Compound; Space group; Case; Method; Remark; Volume [Å³ per atom]; expt.
WO3; P21/c; -; r²SCAN; -; 13.3; WO3 (P4/nmm): volume 13.83 Å³/atom (diffraction)
B0.923Ga0.077N; F-43m; random alloy; r²SCAN; -; 6.2; -
YMg0.733Zn0.267; Pm-3m; random alloy; r²SCAN; -; 26.3; -
SnCdAg2S4; Pc; -; r2SCAN+rVV10; -; 24.2; -
(Al0.875Co0.125)2O3; R-3c; random solid solution; r²SCAN; -; 8.5; -
CuMn2O4; I41/amd; -; r2SCAN+U; -; 10.6; CuMn2O4 (Fd-3m): volume 10.25 Å³/atom (diffraction)
Y0.25Ca0.75PtGe2; Immm; random solid solution; r²SCAN; -; 19.6; -
cesium tetrathioarsenate; Pnma; -; r2SCAN+rVV10; -; 33.9; -
Ca0.108Sr0.892O; Fm-3m; random alloy; r²SCAN; -; 16.8; -
Ti3Ga2O; P4132; -; r²SCAN; -; 13.2; -
MoNF3; P-1; -; r2SCAN+rVV10; -; 14.7; -
Rh3LaBa7; R3m; -; r2SCAN+rVV10; -; 44.0; -
Sr0.167Ba1.833Ti6O13; C2/m; random solid solution; r2SCAN+U; -; 12.8; -
MnAl2O4 spinel; Fd-3m; -; r2SCAN+U; -; 9.9; -
Cu0.492Au0.508; Fm-3m; random solid solution; r²SCAN; -; 14.8; -
Mo0.641W0.359S2; R3m; random solid solution; r2SCAN+rVV10; -; 18.1; -
(Ti0.75In0.25)2O3; R-3c; random solid solution; r2SCAN+U; -; 11.3; -
Ce3B2N4; Immm; -; r²SCAN; -; 12.9; volume 13.40 Å³/atom (diffraction)
Ca2Ni0.75Co0.25WO6; P2_1/c; random solid solution; r2SCAN+U; -; 11.5; -
Cu2GeSe0.733S2.267; Imm2; random solid solution; r²SCAN; -; 19.1; -
Sr4Fe4O11; Cmmm; -; r2SCAN+U; -; 12.2; volume 12.17 Å³/atom (diffraction)
Sr2PdGa; R3m; -; r2SCAN+rVV10; -; 33.3; -
NiTi0.5Mn0.5O3; R-3; random solid solution; r2SCAN+U; -; 9.8; -
C10H8CdN2O4S; P-421m; -; r2SCAN+rVV10; -; 10.7; -
Pb0.743Sn0.257Te; Fm-3m; random alloy; r2SCAN+rVV10; -; 33.6; -
WGd6O12; R-3; -; r²SCAN; -; 14.1; -
PbSeS (62.2% S); Fm-3m; random solid solution; r2SCAN+rVV10; -; 27.2; -
In0.636Sb0.364P; F-43m; random solid solution; r2SCAN+rVV10; The cell didn't keep the structure that is given, since its atoms moved up to 1.6 Å from their sites, so its values are those of a distorted form; 25.7; -
Ga0.75P0.25N; P6_3mc; random solid solution; r²SCAN; The cell didn't keep the structure that is given, since its atoms moved up to 1.6 Å from their sites, so its values are those of a distorted form; 11.6; -
NaCl-type yttrium arsenide; -; -; r²SCAN; -; 24.7; volume 24.21 Å³/atom (diffraction)
BaCoSn; P4/nmm; -; r2SCAN+rVV10; -; 28.0; -
Fe2La2I; P6_3/mmc; -; r2SCAN+rVV10; -; 26.6; volume 26.19 Å³/atom (293 K, diffraction)